DFT results

LaTaRu4Ge3 (I4mm) | r2SCAN | bulk modulus B$_0$ 167 GPa
potassium scandium sulfide (KScS$_2$) (P6$_3$/mmc, no. 194) | r2SCAN+rVV10 | bulk modulus B$_0$ 56 GPa
molybdenum nitride (MoN) (R$\bar{3}$m, no. 166) | r2SCAN | bulk modulus B$_0$ 365 GPa [experimental value: MoN (P63mc): bulk modulus 360 GPa (polycrystal, ultrasonic velocities)]
ScWC2 (I41/amd) | PBE | bulk modulus B$_0$ 266 GPa
HoOs2B2 (Fddd) | PBE | bulk modulus B$_0$ 202 GPa
half-Heusler YPtSb | r2SCAN | bulk modulus B$_0$ 108 GPa
Al6CrGeO11(OH)3 (P1) | r2SCAN+U | bulk modulus B$_0$ 220 GPa
YIr2BeB (F222) | PBE | bulk modulus B$_0$ 156 GPa
lithium hydride (LiH) (R3m, no. 160) | PBE | bulk modulus B$_0$ 27 GPa [experimental value: LiH (Fm-3m): bulk modulus 31.95 GPa (single crystal, 298 K, natural Li isotopes, adiabatic)]
Li$_5$OCl$_3$ (P4/nmm, no. 129), spin-paired calculation | r2SCAN | bulk modulus B$_0$ 41 GPa
PaIrIn (Pnma), no spin | r2SCAN | bulk modulus B$_0$ 131 GPa
GdPt$_9$ intermetallic (Cmmm, no. 65) | PBE | bulk modulus B$_0$ 206 GPa